{"compound": "WAg", "space_group": "Cmmm", "method": "r2SCAN meta-GGA", "electronic DOS in a window of about ±0.2 eV centered on the Fermi energy [states/eV per atom]": 0.643, "mean carrier speed at the Fermi energy [10⁵ m/s]": 6.052}
{"compound": "CsLiPb2Cl6", "space_group": "P4/mmm", "method": "PET-OMat-S (machine-learned potential)", "cell volume per atom [Å³/atom]": 37}
{"compound": "CuCr2Se4", "space_group": "Fd-3m", "system": "-0.8% axial strain in the [001] direction", "experiment": "unstrained CuCr2Se4 (spinel, Fd-3m): ordered moment = 2.3179 μB (for Cr, 298 K, B site)", "method": "GGA-PBEsol", "electronic DOS in a window of about ±0.4 eV centered on the Fermi energy [states/eV per atom]": 0.344, "spin polarization P close to the Fermi level [%]": 67.05, "maximum site-projected spin moment [μ_B]": 2.755, "strain energy Es [meV/atom]": 0.328, "uniaxial stress (tension positive) [GPa]": -0.639}
{"compound": "YGaAl2N4", "space_group": "Pm", "system": "in the unit cell of InGaAl2N4", "method": "r2SCAN meta-GGA", "mean nearest-neighbour (NN) spacing [Å]": 1.904, "mean distance d_avg of the 4 nearest atoms from the Y site [Å]": 2.163}
{"compound": "SnSSe", "system": "isolated sheet", "method": "revPBE", "formation energy from the elements [eV per atom]": -0.3}
{"compound": "RbAu3Se2", "space_group": "P-3m1", "system": "+3.6% biaxial strain parallel to (0001), zero out-of-plane strain", "method": "GGA-PBEsol", "mean nearest-neighbour (NN) spacing [Å]": 2.664, "smallest first-neighbour distance of selenium [Å]": 2.449, "d_max from Se to its first coordination shell [Å]": 2.449}
{"compound": "ZrPb2O", "space_group": "Cmmm", "system": "in the unit cell of ZrSn2O", "method": "GGA-PBEsol", "mean nearest-neighbour (NN) spacing [Å]": 2.517, "mean distance d_avg of the 7 nearest atoms from the Pb site [Å]": 2.829}
{"compound": "BaMg2P2", "space_group": "P-3m1", "system": "(0001) biaxial strain, ε = +0.75%", "method": "HSE06@PBE", "calculated Eg^dir [eV]": 2.558}
{"compound": "Mg2Zn3O5", "space_group": "Imm2", "system": "[100] axis strained by -4.5%, remaining dimensions unchanged", "method": "GGA-PBE", "electron effective mass m* [m_e]": 0.25}
{"compound": "MnWCoNi", "space_group": "Fmmm", "system": "+1.5% biaxial strain in the (001) plane, other dimensions held", "method": "r2SCAN meta-GGA", "density of states at the Fermi level [states/eV per atom]": 1.069, "strain energy Es [meV/atom]": 11.07, "average in-plane stress (σxx + σyy)/2 (tensile > 0) [GPa]": 9.820}
{"compound": "mercury(II) arsenide", "space_group": "Pn-3m", "method": "PET-MAD-S 1.6 (machine-learned potential)", "cell volume per atom [Å³/atom]": 27}
{"compound": "Pb2HfSnO6", "space_group": "R3m", "method": "MACE-MPA-0 (machine-learned potential)", "cell volume per atom [Å³/atom]": 14}
{"compound": "Cu2GaBS4", "space_group": "I-4", "method": "GGA-PBEsol", "calculated band gap Eg [eV]": 1.8}
{"compound": "BiSb3Te6", "space_group": "R3m", "method": "LAK", "remark": "doubtful: it includes the strain energy of another functional's geometry", "formation energy from the elements [eV per atom]": 0.0}
{"compound": "TaVS2Se2", "system": "isolated sheet, in the unit cell of TaNbS2Se2", "method": "WC", "workfunction [eV]": 5.1}
{"compound": "SiGe", "space_group": "Cm", "method": "GGA-PBEsol", "smallest first-neighbour distance of germanium [Å]": 2.398, "d_max from Ge to its first coordination shell [Å]": 2.459}
{"compound": "SnPb2Si3Ge6", "space_group": "P31m", "method": "WC", "cell volume per atom [Å³/atom]": 26}
{"compound": "Sn7C4Ge3", "space_group": "R3m", "system": "under 3 GPa", "method": "GGA-PBEsol", "cell volume per atom [Å³/atom]": 20}
{"compound": "Sc3GaN4", "space_group": "I4/mmm", "method": "GGA-PBE", "density ρ [g/cm³]": 4.855, "mean nearest-neighbour (NN) spacing [Å]": 2.218, "lattice constant a [Å]": 4.480, "c [Å]": 8.883, "mean distance d_avg of the 6 nearest atoms from the Ga site [Å]": 2.229}
{"compound": "trigonal tellurium", "method": "PET-OMat-S (machine-learned potential)", "minimum optical phonon frequency ω_min at the Γ point (imaginary modes negative) [cm^-1]": 79.27}
{"compound": "Zintl phase sodium thallide", "experiment": "volume = 26.19 Å³/atom (diffraction)", "method": "PBE+D3(BJ)", "cell volume per atom [Å³/atom]": 26}
{"compound": "Ta2O5", "space_group": "I4/mmm", "method": "GGA-PBEsol", "electron effective mass m* [m_e]": 0.39}
{"compound": "In4Se3S", "space_group": "P3m1", "method": "PBEsol+D3(BJ)", "electron effective mass m* [m_e]": 0.07}
{"compound": "cesium", "space_group": "P63/mmc", "method": "rSCAN", "remark": "doubtful: it includes the strain energy of another functional's geometry", "energy relative to bcc [meV/atom]": 2.01}
{"compound": "lanthanum hexaboride", "space_group": "Pm-3m", "method": "rev-vdW-DF2", "electronic DOS in a window of about ±0.2 eV centered on the Fermi energy [states/eV per atom]": 0.135}
{"compound": "WMoB4", "space_group": "P-3m1", "system": "P-3m1 order with 0% unlike pairs", "method": "DFT-LDA", "electronic DOS in a window of about ±0.4 eV centered on the Fermi energy [states/eV per atom]": 0.289}
{"compound": "Al2TeSe", "space_group": "R3m", "method": "optB86b-vdW", "cell volume per atom [Å³/atom]": 28}
{"compound": "K2TaNbO6", "space_group": "P4/mmm", "method": "GGA-PBEsol", "vt (polycrystal) [km s⁻¹]": 4.610, "Debye temperature from elastic constants [K]": 652.5}
{"compound": "titanium monosilicide", "space_group": "P63/mmc", "experiment": "TiSi (Pnma): formation enthalpy = -39.2 kcal/mol (298 K)", "method": "MACE-MPA-0 (machine-learned potential)", "formation energy from the elements [eV per atom]": -0.1}
{"compound": "Sr2V3O9", "space_group": "Cc", "method": "r2SCAN meta-GGA", "maximum site-projected spin moment [μ_B]": 1.000}
{"compound": "LiBi", "space_group": "P4/mmm", "system": "+0.8% axial strain in the [100] direction", "method": "MACE-MPA-0 (machine-learned potential)", "cell volume per atom [Å³/atom]": 24}
{"compound": "Ag3Ni", "space_group": "Pm-3m", "method": "GGA-PBE", "cell volume per atom [Å³/atom]": 16}